Simulation summary

SiO2 (P1) by PET-MAD-S 1.6+D3(BJ) (machine-learned potential) → volume 16.9 Å³/atom; vs experiment: volume 14.74 Å³/atom (diffraction)
ZnTaSbO6 (F-43m) by GGA-PBEsol → volume 13.1 Å³/atom
RuCoIrPtSi8 (Pmm2), (001)-plane biaxial strain: +2.4% by GGA-PBEsol → volume 14.8 Å³/atom
Mg4OSe3 (R3m) by GGA-PBEsol → volume 22.3 Å³/atom
ordered Si0.5Ge0.5 (P3m1) by SevenNet-l3i5 (machine-learned potential) → volume 22.0 Å³/atom
AuIn2 (P-3m1) by AM05 → volume 22.5 Å³/atom; vs experiment: AuIn2 (Fm-3m): volume 22.91 Å³/atom (diffraction)
PtPd3Ge4 (Pm) by GGA-PBEsol → volume 15.9 Å³/atom
In2NP (P-6m2) by rev-vdW-DF2 → volume 24.9 Å³/atom